DFT results

Crystal	Space group	System	Functional	Remark	Result	observed
VW2Si6	I4/mmm	niobium on the vanadium site (Nb(V)), substitution level 1/4	SCAN+rVV10	doubtful: it includes the strain energy of another functional's geometry	substitution energy 0.0 eV	-
ordered In0.5Ga0.25Al0.25Sb	Pm	neutral aluminum vacancy (V(Al)) (site 2 of 2), 32-atom cell, chemical potentials of the pure elements	PET-OMAD-S (machine-learned potential)	-	formation energy 2.1 eV	-
Nb2Mo3S7Se3	Cm	sheet, 2 layers	r2SCAN+D3(BJ)	-	cleavage energy 0.5 J/m2	-
Nb3Rh	Pm-3n	cadmium on the rhodium site (Cd(Rh)), with 12.5% cadmium	DFT-PBEsol	-	density of states within about 0.4 eV of the Fermi level 0.941 states/eV per atom	-
Ni6In2SnSb	P-6m2	-	DFT-PBEsol	-	density of states within about 0.4 eV of the Fermi level 0.604 states/eV per atom	-
MnFe2Ni3(110) surface	C2/m	slab thickness = 9.3 Å	DFT-r2SCAN	-	net magnetic moment 2.0 μB/atom	-
ordered Cd0.6Zn0.4S0.6Te0.4	I-4m2	-	DFT-r2SCAN	-	lattice constant a 4.214 Å; lattice constant c 29.88 Å	-
Zr2CrWTa4C8	P-1	-	DFT-HSE06	-	volume 11 Å³/atom	-
Cs2CuMnI6	I4/mmm	-	DFT-HSE06	-	calculated band gap 0.4 eV	-
InAlAsSb	P3m1	-	BEEF-vdW	-	calculated gap between filled and empty levels 0.000 eV	-
Nb15In	Pm-3m	neutral niobium vacancy (V(Nb)) (site 2 of 4), 32 atoms per supercell	SOGGA	-	density of states within about 0.4 eV of the Fermi level 1.118 states/eV per atom	-
ScAl5N6	P31m	neutral aluminum vacancy (V(Al)) (site 2 of 2), 36-atom cell, chemical potentials of the pure elements	DFT-PBEsol	-	formation energy 9.7 eV	-
AuAg2Sn	I-4m2	-	DFT-HSE06	doubtful: it includes the strain energy of another functional's geometry	formation energy 0.0 eV/atom	-
Pb3SnSe3Te(110) surface	P4mm	slab thickness = 12.6 Å	DFT-r2SCAN	-	surface energy 0.2 J/m2	-
Cs2NiPo2	Immm	-	DFT-HSE06	-	calculated smallest direct gap 1.831 eV	-
Bi4S3Te3	Cm	-	rev-vdW-DF2	-	calculated widest gap near the Fermi level 0.317 eV; calculated gap between filled and empty levels 0.317 eV	Bi2Te1.5S1.5 (alloy, R-3m): band gap 0.2 eV (ARPES at 10-80 K)